First-principles data

Nb4TiN5 in I4/mmm, No. 139, biaxial ε∥ = -0.5%, (100) plane
functional: SevenNet-l3i5 (machine-learned potential)
volume per atom: 10.8 A^3/atom

AgIn4 in C2/m, No. 12
functional: PBEsol
mean Ag-site bond distance (CN = 6): 2.939 Å

stishovite (silicon dioxide)
functional: revTPSS
volume per atom: 7.9 A^3/atom
measured: volume = 7.77 Å³/atom (diffraction)

InGaAlAs3 in P3m1
functional: revPBE+D3(BJ)
average electron effective mass: 0.04 m_e

VTi2ZrN4 in P2/m, No. 10
functional: PBEsol
near-Fermi-level density of states (DOS, window half-width ≈ 0.2 eV): 0.449 states/eV per atom
electron spin polarization in an energy window around EF: 1.43 %
maximum local spin moment: 0.713 Bohr magnetons

Na2MgSn in P63/mmc
functional: PBE
volume per atom: 28.2 A^3/atom
measured: volume = 27.85 Å³/atom (293 K, diffraction)

MoRu2Co in P-6m2, No. 187
functional: PBEsol
(ρλ)_avg over directions: 5.768 10⁻¹⁶ Ω m²
in-plane ρλ product: 5.583 10⁻¹⁶ Ω m²
(ρλ)_c: 6.178 10⁻¹⁶ Ω m²

CsPbBr2I in Pmmm, No. 47
functional: PET-MAD-S 1.6 (machine-learned potential)
enthalpy of formation: -1.47 eV per atom

NaBiHf2O6 in Fm-3m, No. 225
functional: LDA
volume per atom: 13.2 A^3/atom

CdGeAs2 in Aem2
functional: PBE
calculated energy band gap: 0.00 eV
measured: CdGeAs2 (chalcopyrite, I-42d): band gap = 0.53 eV (298 K)

YSiGeNbO8 in I-4m2, No. 119
functional: MACE-MPA-0 (machine-learned potential)
volume per atom: 12.0 A^3/atom

In2GaAlO4 in P-3m1, No. 164
functional: SevenNet-l3i5 (machine-learned potential)
enthalpy of formation: -1.72 eV per atom

Sn3Si4Ge7 in R3m, No. 160, R3m configuration, 29% heteroatomic pairs
functional: MACE-MPA-0 (machine-learned potential)
volume per atom: 24.8 A^3/atom

WMoTe4 in P21/m, No. 11, strained +0.75% in shear between [100] and [010]
functional: PBE+D3(BJ)
near-Fermi-level density of states (DOS, window half-width ≈ 0.4 eV): 0.333 states/eV per atom
strain energy: 0.227 meV/atom
shear stress component: 0.401 GPa

Ge5STe4 in Cm, No. 8, biaxial ε∥ = +2.4%, (001) plane
functional: LDA
remark: doubtful: the gap is so narrow that the bands may be inverted
average electron effective mass: 0.23 m_e

SnSi2CGe2 in P3m1, No. 156
functional: TPSS
remark: doubtful: it includes the strain energy of another functional's geometry
enthalpy of formation: 0.40 eV per atom

InGaAlP3 in P3m1, No. 156, strained +1.5% in shear between [0001] and [11-20]
functional: PBE
remark: doubtful
total (electronic + ionic) dielectric constant: 12.8

monoclinic AlNbO4 in C2/m, +1.8% shear strain between [001] and [010]
functional: HSE06@PBE
calculated lowest direct band-gap energy E_dir: 5.936 eV

SrCdHf2O6 in Fm-3m, No. 225
functional: SevenNet-l3i5 (machine-learned potential)
shear modulus (VRH average): 82.12 GPa
Young's modulus (Voigt–Reuss–Hill average): 211.6 GPa
C11: 333.8 GPa
C12: 82.81 GPa
C44: 61.42 GPa
Poisson's ratio νH in the Hill approximation: 0.288

β-Nb2N in P-31m, -2.4% biaxial strain in the (0001) plane
functional: vdW-DF-cx
near-Fermi-level density of states (DOS, window half-width ≈ 0.2 eV): 0.369 states/eV per atom

In2ScAlN4 in Cm, +2% uniaxial strain along [100], other dimensions held
functional: PBE
strain energy: 3.808 meV/atom
uniaxial stress σ (positive in tension): 4.325 GPa

RbAgI2 in P-3m1, at 2 GPa
functional: r2SCAN
volume per atom: 34.9 A^3/atom

PbSi2N4 in Imma, No. 74
functional: MACE-MPA-0+D3(BJ) (machine-learned potential)
frequency of the lowest Γ-point optical mode (negative values denote imaginary frequencies): 80.02 cm-1

delta′-LiAl3 in Pm-3m, +1.5% uniaxial strain along [111]
functional: CHGNet 0.3.0 (machine-learned potential)
strain energy: 0.613 meV/atom
uniaxial stress σ (positive in tension): 0.821 GPa